Computed values

HSE06@PBE gives a sheet of Sb2Ge3O9 a calculated width of the largest electronic gap close to EF of 5.577 eV and a calculated occupied-unoccupied gap of 5.577 eV.

DFT-PBEsol predicts that CrF₃ (chromium trifluoride) in R3̄c has a calculated width of the largest electronic gap close to EF of 1.060 eV and a calculated occupied-unoccupied gap of 1.060 eV.

PBEsol+U gives Ni substituting for Zn (site 1 of 2) in Mg3CdZn2O6 in P3m1 (1 in 6) (remark: doubtful: the moment doesn't fit the electron count, so bands are partly filled on this k-mesh) a calculated width of the largest electronic gap close to EF of 0.925 eV and a calculated occupied-unoccupied gap of 0.000 eV.

DFT-HSE06 predicts that a neutral Se vacancy (next to 3 Cd and 1 Zn) in CdZn2Se3 in P3m1 (24-atom cell) has a calculated width of the largest electronic gap close to EF of 1.893 eV and a calculated occupied-unoccupied gap of 1.893 eV.

DFT-PBEsol predicts that a Nb dopant on a W site (Nb(W)) in MoWS₂Se₂ in P3m1 (1 out of 4) has a calculated width of the largest electronic gap close to EF of 0.383 eV and a calculated occupied-unoccupied gap of 0.000 eV. Experimentally, MoWS2Se2 (alloy, P63/mmc) has an optical gap of 1.74 eV (nanostructure, UV-Vis absorbance).

HSE03 gives Sn₃ZrHf₂N₈ in P1 a calculated width of the largest electronic gap close to EF of 2.091 eV and a calculated occupied-unoccupied gap of 2.091 eV.

HSE06@PBE predicts that Al₂Ga₂InN₅ in Cm has a calculated width of the largest electronic gap close to EF of 2.157 eV and a calculated occupied-unoccupied gap of 2.157 eV.

DFT-r2SCAN gives HfSn3S8 in Cm a calculated width of the largest electronic gap close to EF of 0.619 eV and a calculated occupied-unoccupied gap of 0.619 eV.

DFT-r2SCAN predicts that Al₂InScN₄ in P3m1 has a calculated width of the largest electronic gap close to EF of 2.130 eV and a calculated occupied-unoccupied gap of 2.130 eV.

DFT-PBEsol predicts that a Pb dopant on a Sn site (Pb(Sn)) in SnHfSr₂O₆ in C2/m (1 out of 4) has a calculated width of the largest electronic gap close to EF of 2.867 eV and a calculated occupied-unoccupied gap of 2.867 eV.

WC predicts that a neutral Be vacancy defect (Vac(Be)) (next to 1 Se and 3 Te) in Zn₃Be₂Se₂Te₃ in Cm (30-atom simulation cell) has a calculated width of the largest electronic gap close to EF of 0.734 eV and a calculated occupied-unoccupied gap of 0.000 eV.

DFT-r2SCAN predicts that a neutral interstitial Li atom (Liᵢ) in gahnite (zinc aluminate) (28-atom simulation cell) has a calculated width of the largest electronic gap close to EF of 4.708 eV and a calculated occupied-unoccupied gap of 0.000 eV.

DFT-PBE gives a neutral interstitial H atom (Hᵢ) in Na₃As (trisodium arsenide) in P6₃/mmc (24-atom simulation cell) a calculated width of the largest electronic gap close to EF of 0.490 eV and a calculated occupied-unoccupied gap of 0.000 eV.

DFT (LDA) gives Sb substituting for P in Ga4As3P in P-43m (1 in 4) a calculated width of the largest electronic gap close to EF of 0.505 eV and a calculated occupied-unoccupied gap of 0.505 eV. Experimentally, Ga4As3P (alloy, F-43m) has a band gap of 1.72 eV (film, photoluminescence).

PBE0@PBE predicts that MoSeTe in P-6m2 has a calculated width of the largest electronic gap close to EF of 1.732 eV and a calculated occupied-unoccupied gap of 1.732 eV.

PW91 gives a Ge dopant on an As site (Ge(As)) in Na₃AsS₄ (sodium tetrathioarsenate) in I4̄3m (1 out of 4) a calculated width of the largest electronic gap close to EF of 1.478 eV and a calculated occupied-unoccupied gap of 0.000 eV.